DFT results

Calculations on ZrSSe in R3m with TPSS (remark: doubtful) yield a density of states within about 0.2 eV of the Fermi level of 0.156 states/eV per atom.
With PBE, we obtain for Hf₄TiSnSi₂O₁₆ in P4̄m2 (remark: doubtful: it includes the strain energy of another functional's geometry) a formation energy of -2.90 eV per atom.
Calculations on ScAlN2 in Cm (-1.5% biaxial strain in the (010) plane, other dimensions held) with PBE yield a mean electron effective mass of 0.99 electron masses.
Calculations on HfGeTa₂O₈ in Pmm2 with rVV10 yield a mean electron effective mass of 0.82 electron masses.
With PBE, we obtain for Sc₄RuZnGa₂ in R3̄m (-1.5% strain applied along the [0001] axis) a density of states within about 0.2 eV of the Fermi level of 0.477 states/eV per atom.
Calculations on yttrium phosphide in F4̄3m with PBEsol yield a formation energy of -1.04 eV per atom. In experiments on YP (NaCl type, Fm-3m), the formation enthalpy is -73.7 kcal/mol.
With r2SCAN, we obtain for ruthenium (-3.6% biaxial strain parallel to (112̄0)) a volume of 13.0 Å³ per atom. Experimentally, unstrained Ru (P63/mmc) has a volume of 13.55 Å³/atom (diffraction).
With PBE+U, we obtain for magnesium fluoride in P4₂/mnm (in the MnF₂ lattice) a calculated band gap of 5.91 eV.
With PBEsol, we obtain for Zr₃Ge₃N₈ in R3 a calculated smallest direct gap of 1.264 eV.
Calculations on RuGa₂ in Fddd (in the RuAl₂ lattice) with HSEsol yield a calculated smallest direct gap of 1.385 eV.
Calculations on ordered ZnSe₀.₆Te₀.₄ in Imm2 (+2% strain applied along the [001] axis) with r2SCAN yield a mean electron effective mass of 0.12 electron masses.
Calculations on GeFe₂O₄ in I4̄2m with PBE (remark: not the ground state) yield a density of states within about 0.2 eV of the Fermi level of 0.668 states/eV per atom, a spin polarisation near the Fermi level of -99.10 % and a largest spin moment on one atom of 3.327 μB. When GeFe2O4 (Fd-3m) is measured, the ordered moment is 3 μB (for Fe, give or take 0.1, in a non-coplanar order with six propagation vectors, by neutron diffraction, on a single crystal).
Calculations on LaTi₂BiO₆ in R32 (-0.8% biaxial strain parallel to (0001)) with PBEsol yield a calculated band gap of 0.00 eV.
Calculations on ordered CuGa₀.₅Al₀.₅O₂ in C2/m (-1.5% (001) biaxial strain, out-of-plane dimension fixed) with PBE yield an energy relative to the unstrained cell of 8.682 meV/atom.
With PBEsol, we obtain for WAs in I4₁md a density of states within about 0.2 eV of the Fermi level of 0.628 states/eV per atom, a mean Fermi velocity of 4.104 10⁵ m/s, a shear modulus (Hill average) of 86.61 GPa, a Young's modulus (Hill average) of 229.9 GPa, an elastic constant C11 of 332.8 GPa and an elastic constant C12 of 199.4 GPa.
Calculations on Ge2SbGaTe5 in P3m1 (+1.5% biaxial strain in the (0001) plane) with WC yield a calculated band gap of 0.00 eV.
Calculations on TiVO₄ in Cmmm (-3% strain applied along the [001] axis) with PBEsol yield a net magnetic moment of 0.17 μB per atom.
Calculations on Ru2Co2NiSi10 in R3m (+2% biaxial strain in the (0001) plane) with r2SCAN yield a lattice constant a of 3.849 Å, a lattice constant c of 48.44 Å, a density of 5.287 g/cm³, a mean distance to the nearest neighbour of 2.340 Å, a shortest distance from Si to its first shell of neighbours of 2.250 Å and a longest distance from Si to its first shell of neighbours of 2.734 Å.
With PET-OMAD-S (machine-learned potential), we obtain for Rb₂TlSbCl₆ in Fm3̄m a volume of 34.7 Å³ per atom.
With rev-vdW-DF2, we obtain for AlSb₂PTe₅ in P3m1 (remark: doubtful) a density of states within about 0.2 eV of the Fermi level of 0.199 states/eV per atom.
With PBEsol, we obtain for Ba₂LaNbO₆ in C2/m (+2% biaxial strain parallel to (001)) a volume of 16.3 Å³ per atom. Measurements on unstrained Ba2LaNbO6 (C2/m) find a volume of 15.61 Å³/atom (300 K, diffraction).
With PBE, we obtain for Ca₂Bi₂O₅ in P2₁/c a mean electron effective mass of 0.88 electron masses.
Calculations on In4Se3 in R-3m with rev-vdW-DF2 yield a formation energy of -0.41 eV per atom.
Calculations on TiGeO₄ in Pmmm (-2% strain applied along the [100] axis) with PBE yield a mean electron effective mass of 0.51 electron masses.